Calculations on Ti2Co3NiAl6 (I4mm) with MACE-MPA-0 (machine-learned potential) yield a volume per atom of 13.2 Å^3/atom.
With LAK, we obtain for SrScPO (Pmc21) a volume per atom of 24.3 Å^3/atom.
Calculations on Cd$_{3}$S$_{4}$Te$_{2}$Zn$_{3}$ (P3m1) with PET-OMat-S (machine-learned potential) yield a volume per atom of 26.2 Å^3/atom.
With DFT (PBEsol), we obtain for CFO$_{3}$Rb$_{3}$ (P6$_{3}$/m) a volume per atom of 18.4 Å^3/atom. Measurements on CFO3Rb3 (R-3c) find a volume of 18.92 Å³/atom (diffraction).
Calculations on CaO$_{6}$Pb$_{2}$Pt (Cmmm) with MS-B86bl yield a volume per atom of 14.7 Å^3/atom.
With r2SCAN meta-GGA, we obtain for ordered Sn$_{0.5}$Ge$_{0.5}$Se$_{0.5}$Te$_{0.5}$ (R3m) (-3% biaxial strain in the (0001) plane) a volume per atom of 28.0 Å^3/atom.
Calculations on AgAl (Pmmn) with HSE06 hybrid DFT yield a volume per atom of 16.7 Å^3/atom. When AgAl (R-3m) is measured, the volume is 17.18 Å³/atom (diffraction).
Calculations on CuNiSn (P4$_{2}$/mmc) with PET-OMat-S (machine-learned potential) yield a volume per atom of 16.6 Å^3/atom.
With rev-vdW-DF2, we obtain for O$_{6}$SrV$_{2}$ (C2/m) (at 2 GPa) a volume per atom of 12.8 Å^3/atom. Experimentally, O6SrV2 (Pnma) at ambient pressure has a volume of 12.49 Å³/atom (diffraction).
Calculations on wurtzite SeZn (P6$_{3}$mc) with r2SCAN+D4 yield a volume per atom of 22.5 Å^3/atom. Experiment gives SeZn (P63mc) a volume of 22.39 Å³/atom (diffraction).
Calculations on CGe$_{2}$Si$_{4}$Sn (Cm) with optPBE-vdW yield a volume per atom of 19.8 Å^3/atom.
Calculations on ordered Zn$_{0.5}$Hg$_{0.5}$S$_{0.25}$Se$_{0.75}$ (P3m1) with LDA+SOC yield a volume per atom of 23.7 Å^3/atom.
With optB86b-vdW, we obtain for ordered Cd$_{0.25}$Zn$_{0.75}$O (P$\bar{4}$m2) (-0.5% uniaxial strain along [001]) a volume per atom of 13.1 Å^3/atom.
With PET-OMat-S (machine-learned potential), we obtain for Al$_{3}$As$_{5}$BGa (R3m) (-0.75% biaxial strain in the (0001) plane) a volume per atom of 21.4 Å^3/atom.
Calculations on AlIn3PAs3 (Cm) with DFT (PBEsol) yield a volume per atom of 20.9 Å^3/atom.
With DFT (PBEsol), we obtain for MgZn5S4Se2 (P3m1) (+2% biaxial strain in the (0001) plane) a volume per atom of 21.3 Å^3/atom.
Calculations on hexagonal diamond Sn (P6$_{3}$/mmc) with vdW-DF2 yield a volume per atom of 40.4 Å^3/atom. Measurements on Sn (I41/amd) find a volume of 27.05 Å³/atom (diffraction).
With r2SCAN+rVV10, we obtain for Pt$_{2}$Se$_{8}$SnTi (P2/m) a volume per atom of 23.0 Å^3/atom.
With HSE06 hybrid DFT, we obtain for BiGa$_{2}$P (I$\bar{4}$2d) a volume per atom of 25.4 Å^3/atom.
Calculations on Ba$_{2}$CaO$_{6}$W (C2/m) (+1% uniaxial strain along [001]) with DFT-LDA yield a volume per atom of 14.2 Å^3/atom. As measured, unstrained Ba2CaO6W (I4/m) has a volume of 14.81 Å³/atom (diffraction).
With MACE-MPA-0 (machine-learned potential), we obtain for CGeSi$_{10}$ (P3m1) (-0.75% biaxial strain in the (11-20) plane) a volume per atom of 18.9 Å^3/atom.
With SG4, we obtain for AuCu (P2$_{1}$3) a volume per atom of 14.6 Å^3/atom. As measured, AuCu (P4/mmm) has a volume of 14.39 Å³/atom (diffraction).
With r2SCAN meta-GGA, we obtain for ordered Hf$_{1.5}$Zr$_{1.5}$Rh$_{2}$Cu (I4/mmm) a volume per atom of 17.3 Å^3/atom.
With SCAN+rVV10, we obtain for Si$_{2}$TaTe$_{2}$Zr (Imma) a volume per atom of 21.6 Å^3/atom.